DFT results

- La2(SeO3)3 (P-1): r2SCAN average volume per atom 16.5 Å³/atom; vs expt.: La2(SeO3)3 (Pnma): volume 15.13 Å³/atom (300 K, diffraction)
- Cs3PaSe4 (Cmmm, #65): r2SCAN+rVV10 ΔHf -1.55 eV atom⁻¹
- BiThTe (P4/nmm): r2SCAN+rVV10 11 component of the elastic stiffness tensor in Voigt notation 103 GPa, 12 component of the elastic stiffness tensor in Voigt notation 72.8 GPa, 13 component of the elastic stiffness tensor in Voigt notation 44.3 GPa, 33 component of the elastic stiffness tensor in Voigt notation 127 GPa, 44 component of the elastic stiffness tensor in Voigt notation 31.0 GPa, 66 component of the elastic stiffness tensor in Voigt notation 54.3 GPa
- defect chalcopyrite Al2CdSe4 (I-4, #82): r2SCAN+rVV10 average atomic basin volume of cadmium from Bader analysis 21.2 Å3, average atomic basin volume of aluminum from Bader analysis 6.3 Å3, average atomic basin volume of selenium from Bader analysis 36.2 Å3
- HoRhGe2 (Immm): r2SCAN ΔHf -0.89 eV atom⁻¹
- K2Pt3S6U (Fmmm, #69): r2SCAN ΔHf -1.15 eV atom⁻¹
- Li9NS3 (Pm-3m): r2SCAN average atomic basin volume of lithium from Bader analysis 3.4 Å3, average atomic basin volume of nitrogen from Bader analysis 27.9 Å3, average atomic basin volume of sulfur from Bader analysis 35.5 Å3
- Al3Ca2Ge (R-3m, #166): r2SCAN partial DOS of Ca 3d states at EF per eV and Ca atom 0.35, partial DOS of Al 3p states at EF per eV and Al atom 0.30, partial DOS of Ge 4s states at EF per eV and Ge atom 0.024, partial DOS of Ge 4p states at EF per eV and Ge atom 0.30
- CuMg2Ni2 (P4/mbm, #127): r2SCAN shortest Ni–Ni bond length 2.24 Å, first-neighbor distance r(Ni–Cu) 2.37 Å, first-neighbor distance r(Mg–Ni) 2.56 Å
- Nb2O11Te3 (P2_12_12, #18): r2SCAN energy offset between the first and second valence bands 0.00 eV
- Pt2ScSn (Cmcm, #63): r2SCAN bare conduction-electron plasma energy Ep 3.97 eV, minimum principal-axis bare plasma energy ħω_p,min 3.01 eV, lowest plasmon excitation energy 11.79 eV, solar absorptivity of the opaque material 45 %, T_lum (film thickness 10 nm) 27 %, bandwidth of hyperbolic dispersion 0.00 eV
- C13H12F3IN2 (P-1, #2): r2SCAN+rVV10 2p orbital population per C atom (occupied states) 2.7, centre of gravity of the occupied C 2p states with respect to the top of the valence band -5.52 eV, 1s orbital population per H atom (occupied states) 0.7, centre of gravity of the occupied H 1s states with respect to the top of the valence band -5.88 eV, 2p orbital population per N atom (occupied states) 3.3, centre of gravity of the occupied N 2p states with respect to the top of the valence band -4.23 eV